Computed values

Within AMSET without the carriers' screening of phonons (r²SCAN's bands fitted to HSE06's, with spin-orbit coupling), hexagonal BiMg3N (No. 194) (temperature: 600, bands: hse06, carriers: holes, doping: 19) is found to have an AMSET thermopower at 600 K for 10¹⁹ cm⁻³ hole doping of 262 μV/K, a peak thermoelectric power factor (PF) for holes calculated with AMSET at 600 K of 7.8 μW/(cm K²), a (S²σ)_max for hole doping along the highest-PF axis (AMSET, T = 600 K) of 10.3 μW/(cm K²), a ratio of the maximum p-type power factor along the best axis to the worst-axis power factor at the same carrier concentration (AMSET, 600 K) of 3.9 and a figure of merit zT at 600 K and optimal hole doping, using an assumed value of κl of 0.34.

TiWO5 (I4) was studied in r²SCAN+U (remark: without LO-TO splitting), where its top zone-centre optical mode equals 1043 cm⁻¹.

trigonal TiMgAs2O6 (No. 156) was studied in DFT-r2SCAN, where its theoretical smallest valence-to-conduction band separation at the same k-point equals 2.59 eV.

monoclinic HgCu2SiTe2S2 (No. 5) was studied in DFT-r2SCAN, where its c-axis lattice thermal conductivity at 300 K from the Boltzmann transport equation with r2SCAN equals 1.59 W/(m K).

cubic Bi4Ni2Mn5 (No. 216) was studied in DFT-r2SCAN, where its magnetic moment equals 2.04 μB per atom.

Within r²SCAN+U, cubic RbNiF3 (Pm-3m) is found to have a density of 4.92 g cm⁻³ and an E_hull (compound itself excluded from the hull) of -18 meV per atom. In the lab, RbNiF3 (6H, P63/mmc) shows a density of 4.742 g/cm³ (single crystal, X-ray density, X-ray diffraction).

Within DFT-HSE06, orthorhombic lanthanum manganese oxide is found to have a mean atomic volume of 12.3 Å^3/atom. When LaMnO3 (Pnma) is measured, the volume is 12.12 Å³/atom (diffraction).

Within r²SCAN+rVV10, rhombohedral In6Tl4HgCs8 (No. 161) is found to have a theoretical energy band gap of 0.24 eV.

ZrF2 (P63/mmc) was studied in r²SCAN+rVV10, where its shear modulus of elasticity equals 40 GPa and its Young's modulus equals 97 GPa.

Fe5Co2Sn (R-3m) was studied in DFT-r2SCAN, where its maximum local magnetic moment equals 3.01 Bohr magnetons, its μ_0M_s equals 1.92 T, its absolute spin polarisation at the Fermi level equals 28 % and its energy by which FM order is favored over the best competing order equals 48 meV per magnetic atom.

Within DFT-r2SCAN, an orthorhombic Zr3Li2NaSe4S2(131) slab (No. 70) is found to have a surface energy per unit area of 0.48 J/m^2.

Within r²SCAN+rVV10, Al5O6(NO2)(OH)2 (P-1) is found to have a mean atomic volume of 8.8 Å^3/atom.

rhombohedral Bi2SnSb2 (No. 166) was studied in r²SCAN+rVV10, where its mean atomic volume equals 30.7 Å^3/atom.

Within DFT-r2SCAN, tetragonal CrTa4Si3 (No. 140) is found to have a bulk modulus B0 of 216 GPa.

Within DFT-r2SCAN, an apatite-type Y2Pb3Si3O12(11-22) slab (remark: perhaps lowered by a distortion) is found to have a surface energy per unit area of 0.74 J/m^2.

rhombohedral Be4ZnTe4Se (No. 160) was studied in DFT-HSE06, where its formation energy from the elements equals -0.58 eV/atom.